Simulation summary

As measured, Na2Se3Zr (C2/m) has a volume of 23.81 Å³/atom (diffraction). PBE predicts that Na2Se3Zr (C2/m, #12) has a volume of 25 A^3/atom.

r2SCAN predicts that LiMgSbO4 (Imma) has a volume of 11 A^3/atom.

As measured, HfPtSn (F-43m) has a volume of 20.94 Å³/atom (diffraction). r2SCAN gives HfPtSn (F-43m) a volume of 21 A^3/atom.

Experiment gives Dy2O2Te (I4/mmm) a volume of 19.09 Å³/atom (diffraction). r²SCAN+rVV10 gives Dy2O2Te (I4/mmm, #139) a volume of 19 A^3/atom.